GGA-PBEsol run on orthorhombic SnGeSeTe [Pmm2], +1.5% equibiaxial strain in (001), other strain components zero finished: lowest zone-center optical phonon frequency (negative if imaginary) = 14.96 cm⁻¹
GGA-PBEsol run on BeGeSb2 [P3m1] finished: volume = 25.0 A^3/atom
LAK run on orthorhombic InKOSe [Pmm2], +2.4% uniaxial deformation along [100], cell otherwise fixed finished: DOS within ~0.2 eV of E_F = 0.058 states/eV per atom
GGA-PBE run on wurtzite GaN [P63mc] finished: ΔH_f = -0.46 eV atom⁻¹; vs measured: formation enthalpy -100 kJ/mol, or -0.54 eV/atom